{"formula": "rhombohedral NbTiCN", "sg": "R3m, #160", "xc": "PW91", "volume per atom [A^3/atom]": 10.6}
{"formula": "SnGeSeTe", "sg": "Pm", "xc": "LDA", "volume per atom [A^3/atom]": 26.3}
{"formula": "monoclinic WTa3O8", "sg": "P2/m, #10", "xc": "LDA", "volume per atom [A^3/atom]": 11.2}
{"formula": "rorisite (CaFCl)", "case": "(100)-plane biaxial strain: +2.4%", "xc": "r²SCAN", "volume per atom [A^3/atom]": 17.7, "measured": "unstrained CaFCl (P4/nmm): volume 17.23 Å³/atom (diffraction)"}
{"formula": "tetragonal ordered Hf0.25Zr0.75O2", "sg": "P-4m2, #115", "case": "(001)-plane biaxial strain: -3%", "xc": "PBEsol", "volume per atom [A^3/atom]": 10.5}
{"formula": "rhombohedral NbInCGe", "sg": "R3m, #160", "xc": "PBE", "volume per atom [A^3/atom]": 19.6}
{"formula": "nevskite (BiSe)", "sg": "P-3m1, #164", "case": "(0001)-plane biaxial strain: -0.8%", "xc": "SevenNet-l3i5+D3(BJ) (machine-learned potential)", "volume per atom [A^3/atom]": 29.0, "measured": "unstrained BiSe (Fm-3m): volume 26.87 Å³/atom (diffraction)"}
{"formula": "Cu3PBi", "sg": "Pmm2", "xc": "PET-OMat-S (machine-learned potential)", "volume per atom [A^3/atom]": 18.5}
{"formula": "trigonal Al2In4PSb5", "sg": "P3m1, #156", "xc": "PBEsol", "volume per atom [A^3/atom]": 31.1}
{"formula": "PrPd2Sb2", "sg": "I4/mmm", "xc": "PBE", "volume per atom [A^3/atom]": 23.2}
{"formula": "orthorhombic NiSmO3", "xc": "PBE+U", "volume per atom [A^3/atom]": 11.4, "measured": "volume 10.96 Å³/atom (diffraction)"}
{"formula": "tetragonal Cu2NiAg", "sg": "P4mm, #99", "xc": "PBE", "volume per atom [A^3/atom]": 13.1}